DFT results

OTa [Pm-3m], wavelength: 633, thickness: 10
functional: r2SCAN, from the optical spectrum
intraband plasma frequency: 5.37 eV

rutile GeO2 [P4_2/mnm]
functional: Boltzmann equation in r2SCAN+rVV10
coherence fraction κC/(κP + κC) at 300 K from r2SCAN BTE calculations: 1.00 %
κph anisotropy ratio (max/min, 300 K, r2SCAN-BTE): 1.55
smallest eigenvalue of the κL tensor at 300 K (r2SCAN-BTE): 41.86 W m⁻¹ K⁻¹
r2SCAN Boltzmann-equation mean phonon linewidth relative to frequency at 300 K: 0.80 %
average lattice thermal conductivity at 300 K from the Boltzmann transport equation with r2SCAN: 49.60 W m⁻¹ K⁻¹
experiment: GeO2 (P42/mnm): thermal conductivity 52.9 W/(m K) (film, 1100 nm, along c, 300 K, time-domain thermoreflectance)

Tb4CoAg [F-43m]
functional: DFT (r2SCAN)
volume: 24.3 Å³ per atom

Fe2HoSi2 [I4/mmm], (116) surface plane
functional: DFT (r2SCAN)
surface energy per unit area: 1.86 J/m²

Ge2MnNi3 [P2_1/m], double counting: fixed, bands: r2scan, kelvin: 600
functional: r2SCAN+DMFT at 600 K with a fixed double counting
relative change in ρ at one-tenth of the assumed scattering rate: 5 %
DMFT power factor in the paramagnetic state at 600 K: 0.0 μW/(cm K²)
electronic thermal conductivity κe in the paramagnetic state at 600 K from DMFT: 9.9 W m⁻¹ K⁻¹

Cr4FeZr9 [P6_3/mmc]
functional: DFT (r2SCAN)
volume: 20.1 Å³ per atom

cubic perovskite BaO3Sn
functional: DFT (r2SCAN)
ε∞: 4.35
minimum optical phonon frequency at q = 0: 132 cm⁻¹
highest phonon frequency at Γ with the non-analytical term correction: 710 cm⁻¹
average frequency of the IR-active modes: 183 cm⁻¹
experiment: electronic permittivity 4.3 (cubic perovskite, single crystal, 300 K, spectroscopic ellipsometry)

MnSb3 [Im-3], j: 0.2, double counting: fixed, bands: r2scan, kelvin: 600
functional: r2SCAN+DMFT at 600 K with J = 0.2 eV and a fixed double counting, paramagnetic, with an assumed rate for phonons
DMFT-calculated dc resistivity in the PM phase at 600 K: 342 μΩ·cm
Seebeck coefficient S of the paramagnetic phase at T = 600 K from DMFT: 25.4 μV K⁻¹